compound & space group & case & method & remark & result & expt. \\
\hline
NaBiS2 & R-3m & on the lattice of NaBiSe2 & DD-r2SCANH+SOC & - & calculated E_gap 1.64 eV & NaBiS2 (alloy, Fm-3m): band gap = 1.4 eV (nanostructure, optical absorption) \\
Ta3NbV6Al2 & R3m & - & DFT-PBEsol & - & bulk elastic modulus 192 GPa & - \\
Cs2TeO4 & I4/mmm & on the lattice of Rb2TeO4 & mBEEF & - & calculated E_gap 1.65 eV & - \\
SrAl2SnSi & I4mm & - & SCAN+rVV10 & doubtful & density of states within about 0.2 eV of the Fermi energy 0.267 states/eV per atom & - \\
SrMnGe & P4/nmm & +1% uniaxial strain along [001] & PBEsol+DMFT & - & maximum long-time d-shell magnetic moment in the paramagnetic phase 2.567 Bohr magnetons; maximum instantaneous local moment of a d shell 3.004 Bohr magnetons & - \\
GaBP2 & P-4m2 & at 8 GPa & PBEsol on HSE06 bands + spin-orbit coupling & - & electron mobility along the c axis at 300 K 2636 cm² V⁻¹ s⁻¹; μh,ab (300 K) 929.5 cm² V⁻¹ s⁻¹ & - \\
Cd3STeSe & Cm & - & DFT-PBEsol & - & calculated density 5.530 g/cc; nearest-neighbor distance averaged over all atoms 2.607 Å; lattice constant a 22.52 Å; length of lattice vector b 4.343 Å; lattice parameter c 7.489 Å; conventional-cell β 109.2 deg & - \\
Ag2AsPN4 & I-4 & - & optB88-vdW & - & isotropic aggregate VS 2.989 km/s; Debye temperature ΘD from the average sound velocity 431.7 K & - \\